La3Pt2Si2N3 (I4/mmm), (001) slab, top layer LaN, then N; r2SCAN; vacuum work function 1.4 eV
monoclinic zirconium(IV) oxide (P21/c), vacancy–N complex (V_O–N_O); PBE0 (remark: the host may rearrange around N_O–v_O(+7); N_O–v_O(+7) may not be converged; N_O–v_O(+6) may not be converged); transition level ε(7+/6+) measured from the VBM 1.01 eV
LaSc0.5In0.5O3 (Pnma), random substitutional alloy; r2SCAN; mixing energy 1.1 meV atom⁻¹; symmetric Margules parameter W 0.021 eV per shared site; ρ_calc 6.47 g/cm^3; departure of the cell volume from Vegard's law (positive if larger) 0.0 %
AgScSe2 (P-3m1), F substituting for Se; r2SCAN with HSE06 band edges; ZPL energy for hole capture by the -1 charge state 0.97 eV; reorganization energy for hole capture by the q = -1 defect 0.36 eV; mean phonon energy of the q → q + 1 hole-capture transition with q = -1 20 meV; lower bound to the Huang-Rhys S factor for hole capture at a centre in charge state -1 17.8; classical activation barrier to radiationless hole capture at a centre of charge -1 0.25 eV; luminescence band maximum for radiative capture of a hole by the defect with charge -1 0.61 eV
NbO(AsO4) (P4/n), O vacancy, site 2c at 0.25 0.25 0.73; r2SCAN with HSE06 band edges (remark: further charges may be stable); full width at half maximum of the emission band at room temperature for hole capture at charge +1 0.62 eV
KPO2NH (R-3), (11-20) slab, top layer K, then O; r2SCAN; shift of the outer K atoms toward the vacuum, relative to the slab midplane -0.29 angstrom
copper silver sulfide (Pnma), Sm substituting for Ag; r2SCAN with HSE06 band edges (remark: further charges may be stable; 4f levels left out); transition level ε(2+/1+) measured from the VBM 0.70 eV; transition level ε(2+/1+) measured down from the CBM 0.52 eV; transition level ε(1+/0) measured from the VBM 0.97 eV; donor ionization energy (1+/0) 0.25 eV
CuAu-type NiPt, (101) slab, top layer NiPt, then NiPt; r2SCAN; vacuum work function 5.0 eV
lacunar spinel GaNb4S8; r2SCAN; volume per atom 19 Å³ per atom; vs experimental value: volume = 19.15 Å³/atom (50 K, diffraction)
Ca11Bi10 (I4/mmm), (101) slab, top layer a half layer of Ca, then Ca and, on the other side, top layer a half layer of Ca, then 2 Bi; r2SCAN+rVV10; average surface formation energy 0.70 J/m^2; tensile surface stress averaged over both faces and all in-plane directions 0.8 N/m
ordered Sn0.25Ge0.75Te (Pmmm), (102) slab, top layer SnGe3Te4, then SnGe3Te4; r2SCAN+rVV10; direction-averaged surface stress (tensile positive) -0.4 N/m
MgCd2S3 (Cmc21), (310) slab, top layer MgCd2S3, then MgCd2S3; r2SCAN; shift of the outer S atoms toward the vacuum, relative to the slab midplane 0.14 angstrom; shift of the outer Cd atoms toward the vacuum, relative to the slab midplane -0.55 angstrom; shift of the outer Mg atoms toward the vacuum, relative to the slab midplane -0.49 angstrom